Computed values

Within optB88-vdW, GaIn4N6Sc (space group Cm, #8) (at the lattice parameters of In4GaAlN6) is found to have a calculated band gap of 1.12 eV.
AuLi7O4 (space group R-3m) (at 16 GPa) was studied in PBE0@PBE, where its calculated band gap equals 5.10 eV.
AsIn3P2 (space group Pmm2, #25) ((001) plane strained biaxially by +1%) was studied in PBE0, where its calculated band gap equals 1.55 eV.
BiAsTe (space group P3m1) was studied in r2SCAN+D3(BJ) (remark: doubtful: so small a gap may close between the k-points), where its calculated band gap equals 0.04 eV.
Experiment gives unstrained BN (h-BN, P63/mmc) a band gap of 5.9 eV (approximate). h-BN (space group P63/mmc) (+1.5% biaxial strain in the (0001) plane) was studied in TPSS, where its calculated band gap equals 3.55 eV.
AgCl2Cu (space group P4/mmm, #123) was studied in r2SCAN+D3(BJ), where its calculated band gap equals 0.57 eV.
Ge2SiTa3 (space group P-3m1, #164) was studied in PBE, where its calculated band gap equals 0.00 eV.
Within PBE, PdPtSi2 (space group P2_1/m, #11) is found to have a calculated band gap of 0.00 eV.
As measured, MgO3Zn2 (alloy, P63mc) has a band gap of 3.99 eV (film, optical transmission). Within GW (G0W0@PBE), MgO3Zn2 (space group P3m1, #156) (8 GPa) is found to have a calculated band gap of 2.89 eV.
CdSnSi2O6 (space group C2/c) (+1.2% biaxial strain in the (001) plane) was studied in optB88-vdW, where its calculated band gap equals 2.89 eV.
Ba2BiO6Sb (space group Fm-3m, #225) (uniaxial strain ∥ [111]: +2%) was studied in HSE06@PBE, where its calculated band gap equals 2.58 eV.
Experimentally, CSi (P63mc) has a band gap of 2.86 eV (α (mainly 6H), 298 K). Within HSEsol, moissanite-6H (CSi) (initial space group P63mc, form 2) is found to have a calculated band gap of 2.90 eV.
Within r2SCAN, InO4Ta (space group Cmmm, #65) (at the lattice parameters of InVO4) is found to have a calculated band gap of 3.23 eV.
As measured, Ta2O5 (phase not stated) has a band gap of 4.0 eV (approximate). Ta2O5 (space group I4/mmm) was studied in HSE06@PBE, where its calculated band gap equals 3.46 eV.
F4IP (space group P4/nmm, #129) was studied in GLLB-SC, where its calculated band gap equals 4.59 eV.
Within HSE06@PBE, C2GeLi3 (space group Imm2, #44) (at the lattice parameters of Li3SiC2) is found to have a calculated band gap of 1.55 eV.
In experiments on O2Zr (cubic fluorite, Fm-3m) at ambient pressure, the band gap is 5.8 eV (indirect). Within GW (G0W0@PBE), cubic O2Zr (space group Fm-3m, #225) (6 GPa) is found to have a calculated band gap of 4.80 eV.
Within revTPSS, Ni2Ru3 (space group P4/mmm, #123) is found to have a calculated band gap of 0.00 eV.
Within PBE0@PBE, PbS6Zn5 (space group P3m1, #156) is found to have a calculated band gap of 2.14 eV.
ordered Hf0.2Ti0.8N (space group R-3m, #166) was studied in PBE, where its calculated band gap equals 0.00 eV.
Within PBE0@PBE, GaAlN2 (space group Pmn21) (+3% biaxial strain in the (100) plane) is found to have a calculated band gap of 4.30 eV.
As measured, unstrained BaF2 (phase not stated) has a band gap of 10.75 eV (4.2 K, direct, from n = 1, 2 exciton series extrapolation, exciton series in ε2). Within HSE06@PBE, BaF2 (space group Fm-3m) (on the lattice of SrF2) is found to have a calculated band gap of 9.52 eV.
Experiment gives SnS1.25Se0.75 (alloy, P-3m1) an optical gap of 1.71 eV (300 K, piezoreflectance). Within SCAN, ordered SnS1.25Se0.75 (space group Cm, #8) is found to have a calculated band gap of 0.74 eV.
SnSiO4 (space group P21/c) (-2.4% biaxial strain in the (001) plane) was studied in HSE06@PBE, where its calculated band gap equals 4.39 eV.
Within PBEsol, GeSi2 (space group Cm) (+1.6% uniaxial strain along [010]) is found to have a calculated band gap of 0.21 eV.
Within HSE06@PBE, ordered Hf0.5Zr0.5O2 (space group Cmmm, #65) (uniaxial strain ∥ [001]: +3%) is found to have a calculated band gap of 5.54 eV.
Within AM05+SOC, AuCoSn2 (space group P-3m1, #164) is found to have a calculated band gap of 0.00 eV.
ordered Ta0.5Nb0.5Si0.75Ge0.25 (space group Pm, #6) ((001) plane strained biaxially by +1.5%) was studied in WC, where its calculated band gap equals 0.00 eV.
A nanosheet of HfSe6VZr (biaxial strain ε∥ = +2%) was studied in HSE06, where its calculated band gap equals 0.00 eV.
ordered Sn0.25Si0.75 (space group Pmn2_1, #31) (at the lattice parameters of GeSi3) was studied in PBE, where its calculated band gap equals 0.00 eV.
When unstrained InAs (zinc blende, F-43m) is measured, the band gap is 0.42 eV. Within HSE06, zinc-blende InAs (space group F-43m) (+1.5% uniaxial strain along [111]) is found to have a calculated band gap of 0.30 eV.
Measurements on Cu0.9Ni0.1 (alloy) find a band gap of 0 eV (metallic, no gap). Within LAK, Cu9Ni (space group P-6m2, #187) is found to have a calculated band gap of 0.00 eV.